First-principles data

Ba4SSe3 (No. 166) by LDA → harmonic average of the effective mass of holes over crystal directions 0.461 mₑ
α-lithium oxide by MVS → computed largest eigenvalue gap in the neighborhood of the Fermi level 5.913 eV, computed highest occupied to lowest unoccupied eigenvalue gap 5.913 eV [lab value: band gap 8.0 eV (single crystal)]
Zn12Ru3Fe (No. 38) by PET-OMat-S (machine-learned potential) → atomic volume 13.9 Å^3/atom
Al6CoRh2Ru3 (No. 71) by GGA-PBEsol → atomic volume 12.8 Å^3/atom
FeCo2Si (No. 225), Co-site Sb (Sb_Co), 1 out of 16 by GGA-PBEsol → ΔE_sub 4.46 eV
Sc2As (No. 129), (001) surface, t_film = 22.3 Å by r²SCAN → work function Φ 2.51 eV
MgHfZrAg, (110) film, about 9 Å thick, with Li for the outermost Ag by LDA → work function Φ 3.89 eV
Al2Zn2Pd3 (No. 166), (0001) surface, t_film = 6.8 Å by optB86b-vdW (remark: doubtful: it includes the strain energy of another functional's geometry) → surface energy γ 1.36 J/m2
HfNiSi2 (P4/nmm) by LDA → density of states within about 0.4 eV of the Fermi energy 0.600 states/eV per atom
Rh2Sc7Se2, (010)-oriented film, thickness: approx. 14 Å, indexing: ordered cell by optB88-vdW → density of states within about 0.2 eV of the Fermi energy 0.973 states/eV per atom
VTa3 (No. 225) by r2SCAN+rVV10 → density of states within about 0.2 eV of the Fermi energy 1.458 states/eV per atom, Fermi-surface average of vF 4.767 10⁵ m/s
Ga2Ni4La3 (No. 12) by GGA-PBEsol → atomic volume 18.9 Å^3/atom [lab value: volume 19.89 Å³/atom (diffraction)]
CdO (Fm-3m), N substituting for O, 1 in 16 by SevenNet-l3i5 (machine-learned potential) → ΔE_sub 4.01 eV
CsPdTe (C2/m), (010) surface, 9.1 Å film by HSE → CBM depth below vacuum 3.96 eV
Ca2CuF8 (C2/m), (100) surface, 13.3 Å film by PBEsol+D3(BJ) → net magnetization 0.09 μ_B/atom
Ga3AlN2P2 (Amm2), neutral Al-on-Ga antisite (site 2 of 2), 32-atom cell, from the pure elements by HSE (remark: doubtful: it includes the strain energy of another functional's geometry) → formation enthalpy -1.08 eV
CoUBa2O6 (No. 225), U-site W (W_U), 1 out of 4 by HSE → total spin magnetic moment of the cell 12 μ_B, maximum local spin moment 2.658 μ_B
Al4Se3S2 (No. 12) by PBEsol+D3(BJ) → computed Eg 0.00 eV
Zn4CdO5 (No. 82), (100) surface, t_film = 11.0 Å by HSE03 → CBM depth below vacuum 4.70 eV
SnHgCuAgS4 (No. 82), Cu-site Zn (Zn_Cu), 1 out of 8 by r²SCAN → computed highest occupied to lowest unoccupied eigenvalue gap 0.000 eV
WLiNa3O5 (No. 2), (001) surface, t_film = 14.1 Å by r2SCAN+D3(BJ) → surface energy γ 0.81 J/m2
HfTi4N (P-1), neutral Hf-on-Ti antisite (14-fold site), 36-atom cell, from the pure elements by GGA-PBEsol → formation enthalpy 0.30 eV
Hf4GeSi (No. 97), (100) surface, t_film = 13.1 Å by r²SCAN → density of states within about 0.2 eV of the Fermi energy 0.559 states/eV per atom
Mo4Ta5 (No. 139), (100) surface, t_film = 14.5 Å by GGA-PBEsol → work function Φ 4.12 eV
TaLaBa2O6 (No. 148), La-site Pb (Pb_La), 1 out of 4 by r²SCAN → computed largest eigenvalue gap in the neighborhood of the Fermi level 2.078 eV, computed highest occupied to lowest unoccupied eigenvalue gap 0.000 eV
VAg3S3Se (No. 160), neutral interstitial Ag (Ag_i), simulation box of 32 atoms by TM → total spin magnetic moment of the cell 1 μ_B, maximum local spin moment 0.351 μ_B
C (P6/mmm), N substituting for C, 1 in 36 by rev-vdW-DF2 (remark: doubtful) → total spin magnetic moment of the cell 0.343 μ_B, maximum local spin moment 0.029 μ_B
CuPd5Mn2 (No. 139), Cu-site Ni (Ni_Cu), 1 out of 4 by r²SCAN → density of states within about 0.4 eV of the Fermi energy 0.595 states/eV per atom, DOS spin polarization near EF -23.54 %, total spin magnetic moment of the cell 37.96 μ_B, maximum local spin moment 4.216 μ_B
BaSbAs (No. 11) by r²SCAN → shortest nearest-neighbor distance 2.526 angstrom
H4MnSOCl2 (No. 5) by r2SCAN+D3(BJ) → atomic volume 14.6 Å^3/atom
InB4Sb5 (No. 8), B-site Al (Al_B) (site 2 of 2), 1 out of 12 by r²SCAN → density of states within about 0.4 eV of the Fermi energy 0.079 states/eV per atom
InZnAsTe (No. 160), (11-20) surface, t_film = 8.6 Å by HSE → surface energy γ 0.40 J/m2